Benchmark for eta-Cu2In (P63/mmc)

### Lattice constant a
| source | value | notes |
|---|---|---|
| measured | 4.29 Å | NiAs type, room-temperature phase |
| measured | 4.27 Å | NiAs type, composition may deviate from nominal |
| measured | 4.278 Å | Ni2In type |
| DFT-PBE | 4.475 Å | calculated |
| DFT-PBEsol | 4.393 Å | calculated |
| DFT (r2SCAN) | 4.416 Å | calculated |

### Lattice constant c
| source | value | notes |
|---|---|---|
| measured | 5.24 Å | NiAs type, composition may deviate from nominal |
| measured | 5.233 Å | powder X-ray diffraction |
| measured | 5.249 Å | Ni2In type |
| DFT (r2SCAN) | 5.297 Å | calculated |
| DFT-PBEsol | 5.27 Å | calculated |
| DFT-PBE | 5.373 Å | calculated |

### Formation energy
| source | value | notes |
|---|---|---|
| measured | -24 kJ/mol, or -0.0829 eV/atom | formation enthalpy, η |
| WC | 0.099 eV/atom | calculated |
| PET-OMat-S (machine-learned potential) | 0.085 eV/atom | calculated |
| MACE-MPA-0 (machine-learned potential) | 0.098 eV/atom | calculated |
| DFT-PBEsol | 0.065 eV/atom | calculated |
| AM05 | 0.086 eV/atom | calculated |
| DFT-PBE | 0.082 eV/atom | calculated |
| PET-MAD-S 1.6 (machine-learned potential) | 0.067 eV/atom | calculated |
| MS-PBEl | 0.059 eV/atom | calculated |
| rev-vdW-DF2 | 0.085 eV/atom | calculated |
| SevenNet-l3i5 (machine-learned potential) | 0.08 eV/atom | calculated |
| DFT (r2SCAN) | 0.061 eV/atom | calculated |
| RPA@r²SCAN | 0.002 eV/atom | calculated |
| PW91 | 0.107 eV/atom | calculated |
| revPBE | 0.105 eV/atom | calculated |